Calculated properties

With rev-vdW-DF2, we obtain for Mo$_{3}$WTe$_{2}$S$_{2}$Se$_{4}$ [#6] (superlattice with a 4 + 4 repeat) an average volume per atom of 21.2 Å3/atom.
With SevenNet-0 (machine-learned potential), we obtain for KNaIn2As2 [Cm] (1 + 1 superlattice) an average volume per atom of 30.7 Å3/atom.
Calculations on Hf2Au2InGa [R3m] (1 + 1 superlattice) with SCAN yield an average volume per atom of 20.6 Å3/atom.
With r²SCAN, we obtain for MgCo$_{2}$Zn$_{3}$SnSi [#156] (superlattice with a 2 + 2 repeat) an average volume per atom of 14.8 Å3/atom.
With PBEsol, we obtain for UCo$_{2}$Ni$_{2}$Sn [#115] (superlattice with a 2 + 2 repeat) an average volume per atom of 13.7 Å3/atom.
With PBEsol, we obtain for Ni$_{2}$CuAuSn$_{8}$ [#123] (superlattice with a 1 + 1 repeat) an average volume per atom of 21.5 Å3/atom.
With r2SCAN+D3(BJ), we obtain for TiPt$_{2}$Se$_{6}$ [#148] an average volume per atom of 22.0 Å3/atom.
Calculations on Fe4Pt6CoNi [P4/mmm] (1 + 1 superlattice) with PET-OMat-S (machine-learned potential) yield an average volume per atom of 13.8 Å3/atom.
With PBEsol, we obtain for rock salt CdS [#225] an average volume per atom of 19.7 Å3/atom. Measurements on CdS (F-43m) find a volume of 24.81 Å³/atom (diffraction).
Calculations on Ti$_{4}$InPb [#38] (superlattice with a 1 + 1 repeat) with r²SCAN yield an average volume per atom of 18.8 Å3/atom.
With r2SCAN+rVV10, we obtain for PtWSe$_{4}$ [#166] (superlattice with a 2 + 2 repeat) an average volume per atom of 22.1 Å3/atom.
With MACE-MPA-0 (machine-learned potential), we obtain for Sr$_{2}$CaIn$_{2}$Sb$_{4}$ [#12] an average volume per atom of 32.8 Å3/atom.
Calculations on LaYTa2O8 [Cm] (1 + 1 superlattice) with r²SCAN yield an average volume per atom of 13.4 Å3/atom.
With PBEsol, we obtain for Y4PTeSe2 [P2/m] an average volume per atom of 24.1 Å3/atom.
With PET-OMat-S (machine-learned potential), we obtain for V$_{6}$AlGa [#200] (superlattice with a 1 + 1 repeat) an average volume per atom of 13.8 Å3/atom.
Calculations on ScTiCuAl$_{3}$ [#156] (superlattice with a 1 + 1 repeat) with MACE-MPA-0 (machine-learned potential) yield an average volume per atom of 16.3 Å3/atom.
With AM05, we obtain for YAgSi [P63/mmc] an average volume per atom of 20.0 Å3/atom.
Calculations on ZrRu$_{2}$Si$_{2}$ [#139] with PET-OMAD-S (machine-learned potential) yield an average volume per atom of 15.3 Å3/atom.
With HSE06, we obtain for La$_{2}$SeSF$_{2}$ [#99] (superlattice with a 1 + 1 repeat) an average volume per atom of 19.7 Å3/atom.
With r²SCAN, we obtain for YSeS [#59] (superlattice with a 2 + 2 repeat) an average volume per atom of 24.3 Å3/atom.
With PBEsol, we obtain for FeMoCoPt [#129] (superlattice with a 1 + 1 repeat) an average volume per atom of 12.9 Å3/atom.
With SevenNet-0+D3(BJ) (machine-learned potential), we obtain for Cs$_{2}$PdBiSb [#38] (superlattice with a 1 + 1 repeat) an average volume per atom of 37.3 Å3/atom.
With PBEsol, we obtain for AlGaN$_{2}$ [#156] (superlattice with a 3 + 3 repeat) an average volume per atom of 10.9 Å3/atom.
Calculations on Pd$_{6}$SnPb [#166] (superlattice with a 2 + 2 repeat) with PET-MAD-S 1.6 (machine-learned potential) yield an average volume per atom of 16.5 Å3/atom.